rhombohedral ZrSi5N8 (space group R-3m) by r2SCAN => volume per atom 9.2 Å³ per atom
In4Al2P3N3 (space group Cm) by PBEsol => volume per atom 18.0 Å³ per atom
Ge5S2Se3 (space group Immm), at 2 GPa by PBEsol => lattice parameter a 3.829 Å, b-axis lattice constant 5.424 Å, unit-cell parameter c 19.15 Å, ρ_calc 5.546 g/cm^3, average nearest-neighbor distance 2.686 Å, shortest S–X distance (X in the first shell) 2.653 Å
WMoN2 (space group P3m1), +1.8% shear strain between [11-20] and [1-100] by PBE => average nearest-neighbor distance 2.157 Å, shortest W–X distance (X in the first shell) 2.130 Å, distance from tungsten to the furthest atom in its first coordination sphere 2.260 Å
cubic YHg (space group Pm-3m) by RPBE => volume per atom 26.8 Å³ per atom; vs experiment: volume 24.96 Å³/atom (diffraction)
hexagonal CrVAs2Cl2 (space group P-6m2), -1% uniaxial strain along [11-20] by rev-vdW-DF2 (remark: doubtful) => electronic density of states near the Fermi level (within about 0.4 eV) 0.620 states/eV per atom, strain energy -0.220 meV atom⁻¹, uniaxial stress (tension positive) -0.586 GPa
ScInGa2O6 (space group P3m1), +1% biaxial strain in the (0001) plane, other dimensions held by PBEsol (remark: doubtful) => orientationally averaged effective hole mass (harmonic average) 0.653 m₀
orthorhombic AlB3N2P2 (space group Pmm2) by LDA => volume per atom 13.0 Å³ per atom
tetragonal Pt2LiIn (space group P4/mmm) by PBEsol => volume per atom 15.3 Å³ per atom
tetragonal Fe2ReO6 (space group P42/mnm) by r2SCAN => maximum spin magnetic moment on a single atom 4.030 μ_B
TaTe2, nanosheet by PBEsol => calculated energy gap 0.00 eV
tetragonal Zr2TiMoN4 (space group I-4m2) by PET-OMAD-S (machine-learned potential) => E_f -1.52 eV/atom
Cd3Zn5S5Se3 (space group Cm), +1.6% uniaxial strain along [010] by PBE => lattice parameter a 27.38 Å, b-axis lattice constant 4.087 Å, unit-cell parameter c 6.997 Å, ρ_calc 4.649 g/cm^3, average nearest-neighbor distance 2.432 Å, shortest Cd–X distance (X in the first shell) 2.546 Å
trigonal K2PdC2 (space group P-3m1) by rSCAN => calculated energy gap 1.56 eV; vs experiment: optical gap 2.55 eV (at the absorption edge's inflection point, at an unstated temperature, by diffuse reflectance, on a powder)
sphalerite-type CdSe, +0.75% biaxial strain in the (111) plane by PBE+D3(BJ) => volume per atom 28.9 Å³ per atom; vs experiment: unstrained CdSe (P63mc): volume 28.05 Å³/atom (diffraction)
InBN2 (space group P-4m2) by r2SCAN+D3(BJ) => wavenumber of the lowest-lying optical phonon at the Brillouin zone centre (negative if imaginary) 249.7 cm-1
A15 V3Pd (space group Pm-3n) by PBE => volume per atom 13.9 Å³ per atom; vs experiment: volume 14.07 Å³/atom (diffraction)
rhombohedral PbMgS2 (space group R3m) by rev-vdW-DF2 => volume per atom 28.1 Å³ per atom
B2 NbRu (space group Pm-3m) by PET-OMat-S (machine-learned potential) => ΔE relative to P4/mmm 13.46 meV atom⁻¹
α-Ti2O3, +1% biaxial strain in the (0001) plane by PBEsol (remark: doubtful) => electronic density of states near the Fermi level (within about 0.2 eV) 0.379 states/eV per atom
SiSn (space group P3m1), +1.5% biaxial strain in the (0001) plane by MACE-MPA-0 (machine-learned potential) => strain energy 3.398 meV atom⁻¹, direction-averaged in-plane stress σ_ip (positive for tension) 1.307 GPa
cubic SrF2 (space group Fm-3m) by PBE => m_e* 0.52 m₀
WMo3Si8 (space group C2/m), +1.6% biaxial strain in the (001) plane, other dimensions held by PBEsol => electronic density of states near the Fermi level (within about 0.4 eV) 0.139 states/eV per atom, strain energy 11.46 meV atom⁻¹, direction-averaged in-plane stress σ_ip (positive for tension) 8.455 GPa
orthorhombic TiMo3N2 (space group Imm2) by LAK => electronic density of states near the Fermi level (within about 0.2 eV) 0.340 states/eV per atom
tetragonal PtFe3 (space group P4/mmm), on the lattice of MnFe3 by PBEsol => average nearest-neighbor distance 2.365 Å, ⟨d⟩ from the Pt site to its 8 NNs 2.506 Å
cubic HgI (space group Fm-3m) by rSCAN (remark: doubtful: it includes the strain energy of another functional's geometry) => E_f -0.21 eV/atom; vs experiment: Hg2I2 (I4/mmm): formation enthalpy -120.9 kJ/mol (298 K)
tetragonal LaCuOS (space group P4/nmm), -1.5% uniaxial strain along [110] by PBEsol => lattice parameter a 3.915 Å, unit-cell parameter c 8.432 Å, ρ_calc 6.439 g/cm^3, average nearest-neighbor distance 2.356 Å, shortest S–X distance (X in the first shell) 2.378 Å, distance from sulfur to the furthest atom in its first coordination sphere 2.378 Å; vs experiment: unstrained LaCuOS (P4/nmm): a = 3.994, c = 8.521 Å; unstrained LaCuOS (P4/nmm): density 6.14 g/cm³ (measured density)
orthorhombic HfTi3O8 (space group Immm) by PBE => E_f -3.15 eV/atom
monoclinic MgCd3O4 (space group Cm) by SevenNet-l3i5 (machine-learned potential) => volume per atom 15.8 Å³ per atom
rhombohedral Bi2S3 (space group R-3m) by GW (G0W0 from PBE) => calculated minimum direct band gap 1.094 eV; vs experiment: Bi2S3 (Pnma): smallest direct gap 1.7 eV (electrodeposited film)
Cu3Au-type MnNi3 by LDA => magnetization M 1.23 μB per atom; vs experiment: saturation moment per atom 1.02 μB (atomically ordered)
Li2Ag (space group P6/mmm) by PBEsol => wavenumber of the lowest-lying optical phonon at the Brillouin zone centre (negative if imaginary) -75.44 cm-1